trigonal LaSc₃O₆ (space group #156), using the LaY₃O₆ cell parameters by PBEsol => calculated band gap 2.89 eV
HfNiGe2Si2 (space group F222) by PBE => energy of formation -0.07 eV per atom
tetragonal K₂CuFeH₆ (space group #123) by PBE => density 2.993 g/cm³, mean distance to the nearest neighbour 1.878 Å, lattice constant a 3.513 Å, lattice constant c 9.153 Å, mean distance from the H site to its first shell of neighbours 1.729 Å
rock-salt CsF (space group Fm-3m) by PBEsol => lattice constant a 5.957 Å, density 4.772 g/cm³, mean distance to the nearest neighbour 2.979 Å, shortest distance from F to its first shell of neighbours 2.979 Å, longest distance from F to its first shell of neighbours 2.979 Å [measured: a = 6.014 Å (NaCl structure, 298 K), density 4.5 g/cm³ (B1)]
W2Se3Te (space group P3m1), -0.5% biaxial strain in the (0001) plane by r2SCAN => hole mass (harmonic mean over directions) 1.040 m_e
orthorhombic ordered Zr₀.₅Ti₀.₅Si (space group #31) by MACE-MPA-0 (machine-learned potential) => volume 16.2 Å³ per atom
Ti3Ni3Al2 (space group Pm), +2% uniaxial strain along [001] by PET-OMat-S (machine-learned potential) => energy relative to the unstrained cell 2.490 meV/atom, uniaxial stress, positive in tension 2.783 GPa
KF (space group Fm-3m), +2.4% biaxial strain in the (001) plane by r2SCAN => lowest optical phonon at the zone centre (negative if imaginary) 161.0 cm⁻¹
orthorhombic potassium sulfide (space group #62) by mBJ (remark: doubtful) => hole mass (harmonic mean over directions) 3.008 m_e
rock-salt niobium carbide, biaxially strained by -4.5% in the (111) plane by PBE => volume 10.6 Å³ per atom [measured: unstrained NbC (Fm-3m): volume 11.16 Å³/atom (diffraction)]
trigonal NbSiC₂ (space group #156) by MACE-MPA-0 (machine-learned potential) => volume 12.4 Å³ per atom
hexagonal Ca₃PBi (space group #187) by HSE06@PBE => calculated smallest direct gap 0.625 eV
ordered W₀.₅Mo₀.₅Te₂, nanosheet, both in-plane lattice constants changed by +2% by PBEsol => energy relative to the unstrained cell 10.53 meV/atom, mean in-plane stress, positive in tension 2.387 N/m
tetragonal KLaCrO₄ (space group #107) by CHGNet 0.3.0 (machine-learned potential) => volume 13.9 Å³ per atom
GaAlP2 (space group R3m), on the lattice of GaAlAs2 by r2SCAN => elastic constant C13 13.23 GPa, elastic constant C33 130.1 GPa, elastic constant C44 43.79 GPa, Poisson's ratio (Hill average) 0.146, longitudinal speed of sound in a polycrystal 6.368 km/s, transverse speed of sound in a polycrystal 4.101 km/s
Ti2Pt2GeSi (space group Pmn21), -1% uniaxial strain along [010] by PBEsol => volume 14.9 Å³ per atom